Simulation summary

Q: What does GFN1-xTB (tight binding) give for ordered Mo0.5W0.5Se2 (space group P-3m1) (+2.4% uniaxial strain along [11-20])?
A: The calculated direct band gap is 1.132 eV.
In experiments on unstrained Mo0.5W0.5Se2 (alloy, P63/mmc), the smallest direct gap is 1.6 eV (80 K, reflectance).

Q: What does GLLB-SC give for Be2CCaS (space group P3m1) (+1.2% biaxial strain in the (0001) plane)?
A: The calculated direct band gap is 3.642 eV.

Task: estimate the r²SCAN result for ordered In0.75Ga0.25P (space group R3m) (+3% uniaxial strain along [0001]).
Answer: electron effective mass m* 0.08 mₑ

Task: estimate the r²SCAN+D3(BJ) result for ordered Hf0.6Zr0.4S0.6Se1.4 (space group P3m1) (+0.75% biaxial strain in the (0001) plane).
Answer: E(ε) − E(0) 1.271 meV/atom and avg. in-plane stress (+ = tension) 1.104 GPa

Task: estimate the MS2 result for ordered Ga0.5In0.5N (space group P4/mmm) (at 3 GPa).
Answer: mean atomic volume 11.0 Å³/atom

Q: What does r²SCAN give for AuInSn (space group Amm2) (+2% uniaxial strain along [001], other dimensions held)?
A: The density of electronic states g(E) within roughly 0.4 eV on either side of the Fermi level is 0.365 states/eV per atom, the E(ε) − E(0) is 2.722 meV/atom and the stress along the uniaxial loading direction (positive for tension) is 1.871 GPa.

Q: What does EAM (force field) give for Co2Fe3Ni7 (space group Pmmm)?
A: The mean atomic volume is 11.1 Å³/atom.

Task: estimate the GW (G0W0 from PBE) result for C40 CrSi2 (space group P6222).
Answer: calculated band gap 0.45 eV
As measured, it has a band gap of 0.35 eV.

Task: estimate the PET-OMat-S (machine-learned potential) result for AlGa2N4Y (space group P-42m).
Answer: GH 58.55 GPa, VRH Young's modulus 155.0 GPa, single-crystal elastic constant C11 207.3 GPa, single-crystal elastic constant C12 119.6 GPa, single-crystal elastic constant C13 115.8 GPa and single-crystal elastic constant C33 202.7 GPa

Task: estimate the PET-OMAD-S+D3(BJ) (machine-learned potential) result for InN6Sc4Y (space group Cm).
Answer: bulk modulus B 194 GPa

Q: What does PBE+D3 give for Au2Br3K (space group Cmcm) (remark: doubtful: it includes the strain energy of another functional's geometry)?
A: The ΔHf is -0.59 eV atom⁻¹.

Task: estimate the PBE result for ordered NbAs0.25P0.75 (space group Cm) (remark: doubtful: it includes the strain energy of another functional's geometry).
Answer: ΔHf -0.92 eV atom⁻¹

Q: What does PW91 give for Ag4Li2NiPt (space group R-3m)?
A: The density of electronic states g(E) within roughly 0.2 eV on either side of the Fermi level is 0.362 states/eV per atom.

Task: estimate the LDA+U result for HfO7TiY2 (space group Cm) (remark: doubtful).
Answer: electron effective mass m* 3.34 mₑ

Q: What does PBE give for MoN (space group P63/mmc) (-0.8% biaxial strain in the (0001) plane)?
A: The density of electronic states g(E) within roughly 0.2 eV on either side of the Fermi level is 0.393 states/eV per atom, the E(ε) − E(0) is 3.005 meV/atom and the avg. in-plane stress (+ = tension) is -5.744 GPa.

Q: What does PBEsol give for VNbC2 (space group P-6m2) (-3% biaxial strain in the (0001) plane)?
A: The a is 2.937 Å, the c is 5.120 Å, the crystallographic density Dx is 7.291 g/cc, the avg. NN distance rNN is 2.095 Å, the shortest bond length from V to its first coordination sphere is 2.064 Å and the longest V–neighbour distance in the first coordination sphere is 2.064 Å.

Task: estimate the MEAM (force field) result for CoAl3 (space group P4/mmm) (+1.6% biaxial strain in the (001) plane) (remark: without LO-TO splitting).
Answer: highest Γ-point phonon frequency 341 cm-1

Q: What does PBEsol give for O3Sc2 (space group C2/m) (-1.2% uniaxial strain along [001])?
A: The electron effective mass m* is 2.68 mₑ.

Q: What does PBE+D3(BJ) give for WMoTe4 (space group P21/m) (+4.5% uniaxial strain along [100])?
A: The longest Mo–neighbour distance in the first coordination sphere is 2.972 Å and the mean transverse strain ε_trans is -1.384 %.

Task: estimate the PBEsol result for ordered CdSe0.4Te0.6 (space group I-4m2) (+1.2% shear strain between [110] and [001]).
Answer: E(ε) − E(0) 0.284 meV/atom and shear stress 0.241 GPa

Q: What does r²SCAN give for C5Si (space group P3m1)?
A: The ΔHf is 0.38 eV atom⁻¹.

Q: What does PBE give for LaSi2Zn2 (space group Imm2) (on the lattice of SrZn2Si2)?
A: The calculated band gap is 0.00 eV.

Q: What does MS2 give for PS2SbTa2 (space group Cm) (+2.25% shear strain between [010] and [100])?
A: The density of electronic states g(E) within roughly 0.2 eV on either side of the Fermi level is 0.324 states/eV per atom.

Q: What does WC give for infinite-layer CaFeO2 (space group P4/mmm)?
A: The net spin moment is 0.76 μ_B/atom.

Q: What does PBEsol give for C-type O3Y2 (-1.2% biaxial strain in the (001) plane)?
A: The electron effective mass m* is 0.52 mₑ.

Q: What does PBE give for GeO4PbSr (space group P2_12_12_1) (+0.75% biaxial strain in the (010) plane)?
A: The E(ε) − E(0) is 0.553 meV/atom and the avg. in-plane stress (+ = tension) is 0.948 GPa.

Task: estimate the r²SCAN result for TaMoCo6 (space group P4/mmm) (remark: doubtful: it includes the strain energy of another functional's geometry).
Answer: ΔHf 0.05 eV atom⁻¹

Task: estimate the r²SCAN result for GeC (space group P3m1) (-3% biaxial strain in the (0001) plane).
Answer: electron effective mass m* 0.67 mₑ

Q: What does LDA give for BiLaO3 (space group R3c) (+1% uniaxial strain along [0001])?
A: The mean atomic volume is 16.5 Å³/atom.

Q: What does PBE give for BiF2I2Na (space group P4mm)?
A: The ΔHf is -1.59 eV atom⁻¹.

Q: What does PBEsol give for tetragonal AuCl3Cs perovskite (+0.8% uniaxial strain along [001])?
A: The mean transverse strain ε_trans is -0.076 %.

Task: estimate the r²SCAN result for rock-salt HfN.
Answer: density of electronic states g(E) within roughly 0.2 eV on either side of the Fermi level 0.295 states/eV per atom, mean Fermi speed 11.21 10⁵ m/s, GH 168.2 GPa, VRH Young's modulus 423.4 GPa, single-crystal elastic constant C11 629.4 GPa and single-crystal elastic constant C12 123.5 GPa
Measurements on it find a shear modulus of 174 GPa (rock salt), a Young's modulus of 420 GPa (ceramic, 298 K, stoichiometric, porosity unknown), a C11 of 679 GPa (295 K, neutron scattering) and a C12 of 119 GPa (295 K, neutron scattering).